Simulation summary

K8Zn4Ge4O15 [P2_1, #4]
functional: derived from HSE06, and from the study of self-trapping (r2SCAN, with the carrier's self-interaction removed), with any spin-orbit correction
calculated energy gap, corrected for any spin-orbit coupling, minus the depth of the self-trapped hole (STH) state measured from the VBM: 1.93 eV

CoCu2Ga7 [P4/mnc, #128], (001) facet, slab: large
functional: r2SCAN meta-GGA
H adsorption energy (r2SCAN): -0.63 eV
DFT-r2SCAN CH3 adsorption energy: 0.26 eV
atomic hydrogen adsorption energy minus CH3 adsorption energy from the r²SCAN meta-GGA: -0.88 eV

Pr3Tb3Al2Br6 [Fmmm], (010) surface
functional: RPBE
adsorption energy of atomic hydrogen at the GGA-RPBE level: -0.18 eV

CdBeTe2 [Pna21]
functional: r2SCAN meta-GGA
volume per atom: 28.2 Å³/atom

Y5Sn3 [P6_3/mcm, #193]
functional: r2SCAN meta-GGA
volume per atom: 28.6 Å³/atom
measured: volume = 28.03 Å³/atom (diffraction)

CaAlCrO4 [P21/m]
functional: r2SCAN meta-GGA
largest site-resolved magnetic moment: 2.41 Bohr magnetons
magnetisation μ_0M: 0.00 T
FM stabilisation energy against the most favourable competing order: -2 meV per magnetic atom

LuTa3Re3Os [R-3m, #166], (11-20) facet
functional: r2SCAN meta-GGA
surface energy per unit area: 2.93 J m⁻²

lithium manganese phosphate [I2_12_12_1, #24]
functional: r2SCAN+U
total magnetic moment per atom: 0.00 μB/atom

K2MgGeTe4 [I-42m]
functional: r2SCAN+rVV10
total magnetic moment per atom: 0.00 μB/atom

V3Si5As [C2, #5]
functional: r2SCAN+rVV10
calculated E_g: 0.00 eV

Ni3GeSb [Pnma, #62]
functional: r2SCAN meta-GGA
volume per atom: 13.8 Å³/atom

PaCo [Cmcm, #63]
functional: r2SCAN meta-GGA
enthalpy of formation: -0.20 eV atom⁻¹